Simulation summary

| crystal | symmetry | system | theory | remark | result | experiment |
|---|---|---|---|---|---|---|
| Ba2Ag5Zn5 | Amm2 | - | r2SCAN+rVV10 | - | D_calc 7.51 g/cm3; energy relative to competing phases 4 meV atom⁻¹; cohesive energy 2.61 eV atom⁻¹; electronic density of states at the Fermi level N(EF) 0.50 per eV per atom | - |
| HfNb2C3 | C2/m | neutral V_C center | r²SCAN | - | vacancy-induced change in total magnetic moment 0.00 μ_B | - |
| 2H-NbS2 | - | - | r2SCAN+rVV10 | - | D_calc 4.45 g/cm3; energy relative to competing phases -2 meV atom⁻¹ | density 4.41 g/cm³ (hexagonal) |
| cuspidine-type Gd4Ga2O9 | - | - | r²SCAN | - | bulk elastic modulus 117 GPa | - |
| ordered CuAlTe0.5S1.5 | C2 | Cl_i center | r2SCAN, against HSE06's band edges | - | depth of the donor charge transition level from the CBM 2.01 eV; acceptor level above the VBM 0.96 eV; deepest defect transition level, from the nearer of the VBM and CBM 0.96 eV | - |
| MnCoGa | I4mm | (110) facet | RPBE | - | DFT (RPBE) adsorption energy for H* -0.30 eV; DFT (RPBE) adsorption energy for N* 0.30 eV; ΔE_H* − ΔE_N* (RPBE) -0.604 eV | - |
| AgCuZnSiTe4 | I-4 | (101) surface | r2SCAN+rVV10 | - | γ_surf 0.47 J m-2 | - |
| VHSe2 | R3m | - | r2SCAN+rVV10 | - | V/N 15.1 Å3/atom | - |
| CuAl2-type Fe2B | - | (103) facet | RPBE | - | WF 4.31 eV | Fe2B (I4/mcm): work function 3.3 eV |
| AgZnGaTe3 | I-42d | - | r²SCAN | - | shear modulus G 20 GPa; elastic modulus (E) 53 GPa | - |
| Hf7RuO16 | P1 | (010) facet | r²SCAN | may be polar | γ_surf 1.37 J m-2 | - |
| CoTi2O5 | Cmcm | - | HSE06 | - | calculated band-gap energy 3.09 eV | - |
| α-PrB3O6 | - | - | r²SCAN | - | formation energy -2.95 eV atom⁻¹ | - |
| SrCu2Al9 | I41/amd | - | r²SCAN | - | formation energy -0.16 eV atom⁻¹ | - |
| CuTaO3 | Cmcm | - | HSE06 | - | calculated band-gap energy 2.02 eV | CuTaO3 (R-3c): band gap 2.23 eV (powder, diffuse reflectance) |
| Mn5Si3-type Zr5Si3 | P63/mcm | - | r2SCAN, for its lowest face | - | surface energy γ 1.88 J m-2; workfunction ϕ 3.80 eV | - |
| LiNbO3-type ZnSnO3 | R3c | temperature: 300, carriers: electrons, doping: 19 | r²SCAN | - | longitudinal (P-wave) modulus fed into AMSET 307 GPa | - |
| NbAu2 | P6/mmm | - | r²SCAN | - | bulk elastic modulus 197 GPa | - |
| Sr2Nb5O9 | P4/mmm | (201) facet | PBEsol | - | γ_surf 1.40 J m-2 | - |
| Er5P4S | I4/m | - | r²SCAN | - | V/N 21.6 Å3/atom | - |
| CaAg3In2 | C2/m | - | r²SCAN | - | formation energy -0.26 eV atom⁻¹ | - |
| ZnGaAlO4 | Imma | (013) surface | r²SCAN | may be polar | γ_surf 1.73 J m-2 | - |
| Pd8SbAs2 | C2/m | (100) facet | the study of adsorption in HSE06+D4 (starting from r2SCAN's structures) | - | HSE06-D4 Ead of S -0.974 eV | - |
| Mn7C3 | Pnma | - | r²SCAN | - | V/N 10.2 Å3/atom | volume 9.47 Å³/atom (diffraction) |